Formula  Symmetry  System  Method  Modulus of rigidity (G) [GPa]  Modulus of elasticity [GPa]  expt.
orthorhombic ZrNiSb  Pnma  -  LDA  65  171  -
Bi2NiMnO6  P21/c  -  r²SCAN  67  176  -
rhombohedral Na₃Ag₃Bi₂  R3̄m  -  r2SCAN+rVV10  14.9  38.2  -
monoclinic AgCd₂InS₄  Cm  -  r2SCAN+rVV10  14  40  -
orthorhombic Cu₄Te₃S  Pmm2  -  r2SCAN+rVV10  14  37  -
hexagonal TlCu(CO₃)(OH)  P6₃/m  -  r2SCAN+U  17  43  -
LaNiIrO6  P1  -  r²SCAN  41  113  -
tetragonal LiAlGeS₄  I4̄  -  r2SCAN+rVV10  21  54  -
Fe5Co2  R-3m  -  r²SCAN  109  276  -
fcc La  Fm3̄m  without spin polarization  r²SCAN  10.8  28  La (4-layer polytype, P63/mmc): shear modulus = 14.3 GPa (CRC handbook value); La (P63/mmc): Young's modulus = 38.6 GPa (polycrystal, 298 K)
trigonal SnSb₂Te₃  P3m1  -  r2SCAN+rVV10  24  60  -
NaMnVO4  Pnma  -  r2SCAN+U  36  96  -
La4As3  I-43d  -  r2SCAN+rVV10  34  87  -
Ti2VO5  C2/c  -  r2SCAN+U  86  223  -
tetragonal La₅Rh₁₅B₄  P4/mmm  -  r²SCAN  60  161  -
orthorhombic NaLuTi₂O₆  Pmn2₁  -  r²SCAN  88  227  -
orthorhombic KFeO₂  Immm  -  r2SCAN+U  15  40  -
orthorhombic LiSi₃P₃  Pmc2₁  -  r²SCAN  22  54  -
cubic Cs₂CoF₆  Fm3̄m  -  r²SCAN  8  20  -
tetragonal KCo₂Se₂  I4/mmm  -  r²SCAN  25  62  -
AgCdF3  R3c  -  r²SCAN  13  37  -
Sc4H7  P-43m  -  r²SCAN  67  163  -
orthorhombic Rb₂LiAsO₄  Cmc2₁  -  r²SCAN  14  37  -
tetragonal FeAl₂O₄  I4₁/amd  -  r2SCAN+U  86  227  FeAl2O4 (hercynite, spinel, Fd-3m): shear modulus = 84.5 GPa (single crystal, 298 K)